Computed values

potassium metaborate (KBO$_2$) (R$\bar{3}$c) by HSEsol → computed electronic band gap 5.88 eV
CTGS (CTGS) by revTPSS → ΔH$_f$ -2.68 eV/atom
mullite-type Fe$_4$Bi$_2$O$_9$ by AM05 → computed smallest direct gap 0.50 eV; vs measured: Fe4Bi2O9 (Pbam): smallest direct gap = 2.8 eV (film, optical)
α-CoI2 (P-3m1) by B3LYP (remark: it relaxed far from the starting structure) → lattice parameter a 4.154 Å, unit-cell parameter c 9.961 Å; vs measured: a = 3.96 Å
tetravanadium heptoxide (V$_4$O$_7$) (P$\bar{1}$) by MS2 → local spin moment on V 1.38 Bohr magnetons
Cs$_2$In$_2$Te$_6$O$_{16}$ (P$\bar{1}$) by r2SCAN, corrected for spin-orbit coupling → ΔH$_f$ -1.38 eV/atom
scheelite calcium tungstate by DFT-HSE06 → Debye characteristic temperature 342 K; vs measured: Debye temperature = 349.5 K (tetragonal, 293 K, from elastic constants, Hill average of single-crystal elastic constants)
rock-salt NbC (Fm-3m) by vdW-DF2 → zone-centre transverse optical phonon frequency 458 1/cm; vs measured: zone-centre TO phonon = 17 THz (zone-centre optical mode, TO and LO not distinguished)
antifluorite Na2S (Fm-3m) by r2SCAN+rVV10 → C33 58.9 GPa, C44 19.7 GPa, C66 19.7 GPa; vs measured: C44 = 21.3 GPa (antifluorite)
RbCu2VS4 (Ama2) by r2SCAN+rVV10 → computed electronic band gap 1.26 eV; vs measured: band gap = 1.45 eV (optical measurement)
pyrochlore yttrium dititanate by revPBE+D3 → ΔH$_f$ -3.30 eV/atom; vs measured: formation enthalpy = -3870 kJ/mol (powder, 298.15 K, oxide melt solution calorimetry)
demicheleite-(I) (bismuth sulfoiodide) by SCAN → ΔH$_f$ -0.36 eV/atom; vs measured: formation enthalpy = -121.7 kJ/mol (powder, 298 K, EMF of concentration cells)
C16 Zr2Ni (I4/mcm) by r2SCAN+rVV10 → ΔH$_f$ -0.30 eV/atom; vs measured: formation enthalpy = -112 kJ/mol, or -0.386 eV/atom (powder, calorimetry)
Ru2Ge3 (P-4c2) by r2SCANh → computed electronic band gap 0.85 eV; vs measured: band gap = 0.34 eV (high-temperature, thermal gap)
NaFeO2 (Pna21) by revPBE+D3 → ΔH$_f$ -1.49 eV/atom; vs measured: formation enthalpy = -698.3 kJ/mol, or -1.809 eV/atom (orthorhombic, 298 K)
AuRbI$_3$ (C2/m) by rev-vdW-DF2 → mean atomic volume 40.0 Å3/atom; vs measured: volume = 40.85 Å³/atom (295 K, diffraction)
Li$_2$Mo$_2$O$_{11}$Se$_2$ (Pmn2$_1$) by DFT (LDA) → lattice parameter a 8.132 Å, lattice parameter b 16.302 Å, unit-cell parameter c 18.811 Å
yttrium aluminum garnet (YAG) by DFT-r2SCAN → ion-clamped dielectric constant 3.40; vs measured: electronic permittivity = 3.5 (garnet)
EuIr2Si2 (I4/mmm) by r2SCAN+rVV10 → ΔH$_f$ -1.06 eV/atom
B2 cesium bromide, at the r2SCAN+rVV10 geometry by QSGW → computed electronic band gap 8.34 eV; vs measured: band gap = 7.3 eV
europium hexaboride (EuB$_6$) (Pm$\bar{3}$m) by optB86b-vdW → bulk modulus B 157 GPa; vs measured: bulk modulus = 157 GPa (single crystal, 298 K, X-ray compression)
calcium pyrotantalate (Ca$_2$Ta$_2$O$_7$) (C2) by DFT-HSE06 → computed electronic band gap 4.94 eV
Nb$_2$K$_3$AsSe$_{11}$ (Cc) by DFT-PBEsol → lattice parameter a 14.830 Å, lattice parameter b 12.930 Å, unit-cell parameter c 9.762 Å, lattice parameter β 99.45 deg
ZnEuGeS$_4$ (Fddd) by HSE06+D3 → mean atomic volume 22.1 Å3/atom; vs measured: volume = 23.04 Å³/atom (296 K, diffraction)